First-principles data

Task: estimate the HSE06 result for Mg substituting for Na (11-fold site) in Na3CoO2 (space group P42/mnm) (1 in 24).
Answer: cell length a 9.344 angstrom, cell length c 4.635 angstrom, ⟨d_NN⟩ (dopant site, 2-fold coordination) 1.978 angstrom and relative variation of the volume per atom -0.166 %

Task: estimate the HSE06 result for ordered Hf₀.₅Zr₁.₅N (space group Amm2).
Answer: computed band-gap energy 0.00 eV

Task: estimate the HSE06 result for the CaPtGa₂ (001) surface (space group Cmcm) (6.9 Å film) (remark: doubtful: it includes the strain energy of another functional's geometry).
Answer: E_surf 1.08 J/m^2

Task: estimate the HSE06 result for Si replacing As (next to 4 In) in In₃AlAs₂Sb₂ (space group Pmm2) (1 in 8).
Answer: computed largest energy gap near the Fermi level 0.431 eV and computed energy separation between the highest filled and lowest empty states 0.000 eV

Q: What does r2SCAN+D3(BJ)-ATM+SOC give for a free-standing 2D crystal of Hf₂ZrSnS₈ (space group C2/m) (2 layers)?
A: The electron band mass is 0.39 m_e.

Task: estimate the HSE06 result for Cd replacing In in Y₂Sc₃InN₆ (space group Pmmm) (1 in 4).
Answer: computed largest energy gap near the Fermi level 1.384 eV and computed energy separation between the highest filled and lowest empty states 0.000 eV

Task: estimate the rev-vdW-DF2 result for Bi replacing Se (next to 1 Au and 3 Ni) in AuNi₅Se₈ (space group I-4m2) (1 in 16).
Answer: near-Fermi-level density of states (DOS, window half-width ≈ 0.4 eV) 0.615 states/eV per atom

Q: What does r²SCAN give for HfZr₂Fe₇Co₂ (space group C2)?
A: The mass per unit volume is 8.570 g/cc, the mean nearest-neighbour distance is 2.534 angstrom, the cell length a is 8.573 angstrom, the cell length b is 4.919 angstrom, the cell length c is 8.486 angstrom and the interaxial angle β in the conventional cell is 109.6 °.

Task: estimate the LDA result for the B₂NP (100) surface (space group P-4m2) (4.3 Å film) (remark: doubtful).
Answer: E_vac − E_F 5.95 eV

Q: What does r2SCAN+rVV10 give for As replacing Se in W₂SSeTe₂ (space group P3m1) (1 in 4)?
A: The ΔE_sub is 1.43 eV.

Task: estimate the HSE06 result for Nb replacing Al in 2H delafossite AgAlO₂ (1 in 8) (remark: doubtful).
Answer: computed largest energy gap near the Fermi level 1.249 eV
When undoped AgAlO2 (Pna21) is measured, the band gap is 2.95 eV (powder).

Task: estimate the HSE06 result for Ag7Cu2 (space group R-3).
Answer: computed band-gap energy 0.00 eV

Task: estimate the PET-MAD-S 1.6 (machine-learned potential) result for ordered Ba₀.₅Ca₀.₅Au (space group Fm-3m).
Answer: min. optical phonon freq. at Γ (imag. as negative) 51.17 cm-1

Task: estimate the GGA-PBEsol result for Mn3FeCo4 (space group Pmm2).
Answer: formation energy per atom -0.02 eV per atom

Q: What does LAK give for a neutral Ta vacancy in Ti₂TaRu₄Al (space group R3m) (32-atom cell, from the pure elements) (remark: doubtful: it includes the strain energy of another functional's geometry)?
A: The ΔE_f is 4.62 eV.

Task: estimate the SCAN+rVV10 result for a neutral P vacancy in KPO2F2 (space group Pnma) (24-atom cell).
Answer: net spin magnetization integrated over the cell 3 μB and maximum local spin moment 0.862 μB

Task: estimate the HISS result for the Sc₄InGaN₂ (11-20) surface (space group P-6m2) (4.8 Å film) (remark: doubtful: it includes the strain energy of another functional's geometry).
Answer: E_surf 1.57 J/m^2

Q: What does HSE06 give for Mn5Fe7Co2Ge2 (space group Pm) (remark: doubtful: it includes the strain energy of another functional's geometry)?
A: The formation energy per atom is 0.05 eV per atom.

Q: What does r²SCAN give for the (100) surface of AgTlI2 (space group I4/mcm) (12.3 Å film)?
A: The E_surf is 0.15 J/m^2.

Q: What does SevenNet-0 (machine-learned potential) give for Ti₄NiPt₃Ge₄ (space group P-43m)?
A: The formation energy per atom is -0.84 eV per atom.

Task: estimate the GGA-PBEsol result for P replacing Te (site 4 of 8) in ordered Hg₀.₈₇₅Zn₀.₁₂₅Te (space group Pm) (1 in 16).
Answer: ΔE_sub 0.85 eV

Task: estimate the GGA-PBEsol result for Sb replacing Se (site 2 of 3) in Ba₆SSe₅ (space group C2/m) (1 in 20).
Answer: ΔE_sub 3.36 eV

Task: estimate the HSE12s result for Br replacing Te (next to 3 Bi) in a sheet of BiSbSeTe₂ (12.5% Br) (remark: doubtful).
Answer: E_vac − E_F 4.22 eV

Task: estimate the r²SCAN result for MgLaSi₂ (space group I4₁/amd).
Answer: cell length a 4.332 angstrom, cell length c 36.94 angstrom, mass per unit volume 4.204 g/cc, mean nearest-neighbour distance 2.651 angstrom and separation of the closest pair of atoms 2.324 angstrom

Task: estimate the r2SCAN+rVV10 result for HfZrSe₃Te (space group C2/m) (remark: doubtful: the gap is so narrow that the bands may be crossed or inverted).
Answer: computed min. direct gap 0.081 eV

Q: What does r2SCAN+SOC give for a neutral In vacancy in BaPt4In (space group F-43m) (24-atom cell, from the pure elements)?
A: The ΔE_f is 0.72 eV.

Q: What does r²SCAN give for P substituting for O (next to 1 Hf and 2 Ti) in HfTi2GeO8 (space group Immm) (1 in 32)?
A: The net spin magnetization integrated over the cell is 1 μB and the maximum local spin moment is 0.489 μB.

Task: estimate the HISS+SOC result for the BaAgSbSe₃ (010) surface (space group P2₁/m) (6.3 Å film).
Answer: electron affinity (EA) 3.62 eV

Task: estimate the PET-OMat-S (machine-learned potential) result for TiNbCoSi2 (space group C2/m).
Answer: Hill-averaged shear modulus G_H 96.96 GPa, VRH Young's modulus 247.6 GPa, maximum zone-centre vibrational frequency of the computational cell 459.7 cm-1, Poisson's ratio from the Hill-averaged bulk and shear moduli 0.277, aggregate compressional wave velocity V_P 7.205 km/s and transverse wave speed c_T in a polycrystalline solid 4.003 km/s

Q: What does EAM (force field) give for the Co₂Pt₂Ni₃ (100) surface (space group C2/m) (12.0 Å film)?
A: The E_surf is 2.50 J/m^2.

Task: estimate the HSE06@PBE result for MgZnSSe (space group R3m).
Answer: computed min. direct gap 2.946 eV

Q: What does r²SCAN give for As substituting for Al (site 2 of 2) in Al4Zr2C5 (space group R-3m) (1 in 12)?
A: The near-Fermi-level density of states (DOS, window half-width ≈ 0.4 eV) is 0.089 states/eV per atom.